Computed values

When Na6PbO5 (I4mm) is measured, the volume is 13.72 Å³/atom (diffraction).
Q: What does MACE-MPA-0 (machine-learned potential) give for tetragonal Na6PbO5 (space group I4mm, No. 107)?
A: The volume is 14.3 Å³ per atom.

Task: estimate the PET-OMat-S (machine-learned potential) result for CrAuZn2 (space group P4/mmm) (remark: not the ground state).
Answer: volume 15.4 Å³ per atom

When AlScO3 (Pnma) is measured, the volume is 9.30 Å³/atom (283 K, diffraction).
Task: estimate the MACE-MPA-0 (machine-learned potential) result for AlScO3 (space group Pm-3m).
Answer: volume 9.6 Å³ per atom

Task: estimate the MACE-MPA-0 (machine-learned potential) result for cubic NbNiAl2 (space group Fm-3m, No. 225) (pressure: 4.5 GPa).
Answer: volume 13.7 Å³ per atom